DFT results

1. trigonal Cd$_{5}$ZnTe$_{6}$(10$\bar{1}$0) (P31m), 20.4 Å thick film: DFT-HSE06 E$_{surf}$ 0.2 J/m²
2. tetragonal Zr$_{2}$Ti$_{2}$CrN$_{5}$ (I4mm): DFT-r2SCAN (remark: not the ground state) net magnetization 0.3 Bohr magnetons per atom
3. Pb2Sn2S3Se (Pm), Al substituting for Sn (next to 4 S and 2 Se), 1 in 8: DFT-PBEsol calculated highest occupied to lowest unoccupied eigenvalue gap 0.000 eV
4. rhombohedral Fr$_{5}$AgSb$_{2}$ (R$\bar{3}$m), Sb-site As (As$_{\mathrm{Sb}}$), 1 in every 8 substituted: DFT-HSE06 calculated largest energy gap near the Fermi level 0.714 eV, calculated highest occupied to lowest unoccupied eigenvalue gap 0.714 eV
5. Ta3W2Mo (P2/m), (100) surface, 11.2 Å film: DFT-r2SCAN work function φ 3.8 eV
6. Mo2Ru3Co2 (P3m1), Ni substituting for Co (site 4 of 4), 8.33% Ni: DFT-PBEsol density of states within about 0.4 eV of the Fermi energy 1.061 states/eV per atom, spin polarization near E$_{F}$ -8.07 %, cell spin magnetic moment 11.95 Bohr magnetons, largest local spin magnetic moment μ$_{spin}$ 1.598 Bohr magnetons
7. Ca5Au4Ge (P4/mmm), (110) surface, 10.0 Å film: optB88-vdW (remark: doubtful: it includes the strain energy of another functional's geometry) E$_{surf}$ 0.8 J/m²
8. tetragonal MgTiZn(001) (P4/nmm), 10.3 Å thick film: PBEsol+DMFT long-time d-shell moment in the paramagnet (maximum over sites) 0.172 Bohr magnetons, maximum equal-time d-shell moment 1.711 Bohr magnetons, ratio of the quasiparticle effective mass to the band mass 1.172
9. monoclinic MnB$_{2}$ (C2/m): SevenNet-l3i5 (machine-learned potential) mean atomic volume 8 Å^3/atom [observed: MnB2 (P6/mmm): volume 7.92 Å³/atom (diffraction)]
10. tetragonal Ru$_{2}$IrSi$_{3}$ (P4/mmm), neutral Ir vacancy (V$_{\mathrm{Ir}}$), 24-atom host supercell, chemical potentials taken from the elemental phases: DFT (LDA) (remark: doubtful: it includes the strain energy of another functional's geometry) defect formation enthalpy ΔH$_{f}$ 0.6 eV
11. Mn2CoNi12 (C2/m): DFT-PBEsol mean atomic volume 10 Å^3/atom
12. tetragonal Au$_{12}$CuIn$_{3}$ (P4/mmm), In-site Sn (Sn$_{\mathrm{In}}$) (site 1 of 2), 1 in every 6 substituted: DFT-r2SCAN lattice parameter a 4.171 Å, c 16.46 Å, average distance from the dopant site to its 12 nearest neighbors 2.981 Å, lattice volume change on a per-atom basis 0.424 %
13. monoclinic PtCu$_{3}$Zn (C2/m): HSEsol calculated energy band gap 0.0 eV
14. triclinic ordered SnS$_{1.5}$Se$_{0.5}$ (P$\bar{1}$), isolated sheet, 1 layer thick: PBEsol+D3(BJ) calculated E$_{g}$ (direct) 1.331 eV
15. tetragonal CoSn$_{4}$(100) (P4/nbm), 12.4 Å thick film: WC (remark: doubtful) density of states within about 0.2 eV of the Fermi energy 0.534 states/eV per atom
16. monoclinic RhCo(001) (P2/m), 18.9 Å thick film: DFT-PBEsol avg. NN distance r$_{NN}$ 2.502 Å, film thickness t from the outermost nuclear positions 16.89 Å, shortest interatomic distance 2.443 Å